Simulation summary

Zn4TeSe3 (I4mm) by r²SCAN+rVV10 => calculated band gap E_g 1.83 eV
Hf2ZrSiC4 (P3m1), (11-20) surface, 7.0 Å film by HSE06 => calculated band gap E_g 1.59 eV
CsScS2 (P63/mmc), (11-20) surface, 5.7 Å film by HISS => calculated band gap E_g 3.06 eV
tetragonal Ti₅Se₄ (I4/m), (110)-oriented surface, film 6.8 angstroms in thickness by r²SCAN => calculated band gap E_g 0.00 eV
Ag2HgGeSe2Te2 (Fmm2), (110) surface, 15.3 Å film by LDA => calculated band gap E_g 0.57 eV
Nb4SbSe8 (F-43m), (001) surface, 15.8 Å film by HSE06 => calculated band gap E_g 0.00 eV
tetragonal In₄GaP₅ (I-4) by optPBE-vdW => calculated band gap E_g 0.74 eV [observed: Ga0.2In0.8P (alloy, F-43m): band gap = 1.54 eV (single crystal, 300 K, direct, absorption)]
tetragonal Sc₂Rh₄InAl (P4/mmm) by BEEF-vdW => calculated band gap E_g 0.00 eV
monoclinic CdZnS₂ (Cm), (010)-oriented surface, film 3.9 angstroms in thickness by HISS => calculated band gap E_g 3.85 eV
Hf7Ti5N16 (Pm) by evGW@r²SCAN => calculated band gap E_g 1.67 eV
orthorhombic Rh₂Si (Pnma), (100)-oriented surface, film 10.7 angstroms in thickness by HSE06 => calculated band gap E_g 0.00 eV
orthorhombic RhPd₆Pt₂ (Immm) by HSE06 => calculated band gap E_g 0.00 eV
hexagonal Mg₆In₂Ga (P-62m), (10-10)-oriented surface, film 13.9 angstroms in thickness by HSE06 => calculated band gap E_g 0.00 eV
tetragonal CaZn₃Ga (I4mm), (100)-oriented surface, film 4.2 angstroms in thickness by HISS => calculated band gap E_g 0.00 eV
triclinic YBi₂ScO₆ (P1) by LAK => calculated band gap E_g 3.27 eV
AlP (P42/mnm) by HISS => calculated band gap E_g 2.88 eV [observed: AlP (F-43m): band gap = 2.45 eV (300 K)]
Ru2CuAl3 (P4/nmm) by HSE12s => calculated band gap E_g 0.00 eV
orthorhombic Pb₂SSe (Fmmm), (010)-oriented surface, film 15.0 angstroms in thickness by BEEF-vdW => calculated band gap E_g 0.89 eV [observed: bulk PbS0.5Se0.5 (alloy, Fm-3m): band gap = 0.33 eV (300 K)]
monoclinic Mg₃La₄Co₂ (P2/m), (110)-oriented surface, film 6.6 angstroms in thickness by PBEsol => calculated band gap E_g 0.00 eV
tetragonal Sc₄CS₃ (I4/mmm), (100)-oriented surface, film 7.6 angstroms in thickness by HISS => calculated band gap E_g 0.00 eV
Sr2SiO4 (Fddd), (001) surface, 12.9 Å film by HSE06 => calculated band gap E_g 4.95 eV
tetragonal MgYPt₂ (P4/mmm), (110)-oriented surface, film 9.8 angstroms in thickness by HSE06 => calculated band gap E_g 0.00 eV
monoclinic CsInBr₂ (C2/c) by sX-LDA => calculated band gap E_g 2.52 eV
LiInSe2 (R-3m), (10-10) surface, 7.9 Å film by HSE06 => calculated band gap E_g 0.00 eV [observed: bulk LiInSe2 (Pna21): band gap = 2.86 eV]